| formula | symmetry | case | experiment | method | remark | cell volume per atom [Å³ per atom] |
|---|---|---|---|---|---|---|
| C₅₂H₆₂Si₂ | P1̄ | pressurized to 1.5 GPa | C52H62Si2 (P-1) at ambient pressure: volume = 9.86 Å³/atom (296 K, diffraction) | MACE-MPA-0+D3(BJ) (machine-learned potential) | - | 9.0 |
| CoPd4In3 | P2/m | -0.8% biaxial strain in the (001) plane | - | PET-OMat-S (machine-learned potential) | - | 16.7 |
| NbAs | I4₁md | - | volume = 17.39 Å³/atom (diffraction) | DFT-PBEsol | - | 17.1 |
| PbCd₄S₃Se₂ | C2/m | - | - | DFT-PBEsol | - | 21.9 |
| Fe₂NiSi | P4/mmm | - | - | DFT (LDA) | - | 10.4 |
| Cd₅Hg₂STe₆ | Cm | -2.4% isotropic strain within the (001) plane | - | Stillinger-Weber (force field) | - | 31.6 |
| WMoSSe₃ | Pm | uniaxially strained by -1.6% along [010] | - | MACE-MPA-0+D3(BJ) (machine-learned potential) | - | 19.8 |
| CaCu₂TiS₄ | I222 | pressurized to 3 GPa | - | DFT-r2SCAN | - | 18.6 |
| GaAsO₃ | R3m | - | - | DFT-r2SCAN | - | 12.5 |
| C24H15PF6O8S8 | P-1 | - | - | DFT (LDA) | - | 10.4 |
| CrCu3 | Pmmn | - | - | DFT-PBEsol | not the ground state | 12.0 |
| In₄GaSb₂As₃ | Cm | -0.5% isotropic strain within the (100) plane | - | DFT-r2SCAN | - | 29.6 |
| ZrHf₄Co | P4/mmm | uniaxially strained by +2.4% along [001] | - | DFT-r2SCAN | - | 20.2 |
| Hf₄AuC₂As | P6̄m2 | - | - | DFT-PBEsol | - | 15.8 |
| V7Cu | I4/mmm | - | - | DFT-PBEsol | - | 12.8 |
| BaAg₂As₂ | I4/mmm | pressurized to 2 GPa | BaAg2As2 (I4/mmm) at ambient pressure: volume = 23.02 Å³/atom (295 K, diffraction) | SevenNet-l3i5 (machine-learned potential) | - | 23.4 |
| PbRu₂S₆ | P3̄1m | - | - | DFT-HSE06 | - | 18.3 |
| In₄Bi₂Se₉ | P1̄ | - | - | r²SCAN+D3(BJ) | - | 26.8 |
| Ag₇Zn₃ | C2/m | -2% isotropic strain within the (001) plane | - | PET-OMAD-S (machine-learned potential) | - | 15.6 |
| KTaN₂ | Fd3̄m | - | - | r²SCAN+rVV10 | - | 21.6 |
| NiPtIn3 | P2/m | - | - | DFT-r2SCAN | - | 19.1 |
| Al4GaNP4 | Imm2 | +1% uniaxial strain along [001] | - | DFT-r2SCAN | - | 18.3 |
| PtPd₂Al | Fmmm | uniaxially strained by -2% along [100] | - | DFT-r2SCAN | - | 14.6 |
| Ta₃C | Cmcm | - | - | PET-OMat-S (machine-learned potential) | - | 14.6 |
| Ta₄Mo₂C₃ | P3m1 | - | - | DFT-PBEsol | - | 13.1 |
| NbZrInAl | P4mm | - | - | DFT-PBEsol | - | 18.8 |
| MoWB | P4/mbm | - | - | DFT-PBEsol | - | 12.0 |
| Rb2PbSe2O8 | R-3m | - | - | SevenNet-l3i5 (machine-learned potential) | - | 17.4 |
| Ba₄PtSeI₂ | P2/m | - | - | DFT-r2SCAN | - | 40.6 |
| YCo₂Si₂ | I4/mmm | pressurized to 10 GPa | - | DFT-PBEsol | - | 13.5 |
| Mg₃Sc₂O₆ | R3m | - | - | SevenNet-l3i5 (machine-learned potential) | - | 12.5 |
| Sr₂Pt₄Si₃ | I4̄m2 | - | - | MACE-MPA-0 (machine-learned potential) | - | 19.9 |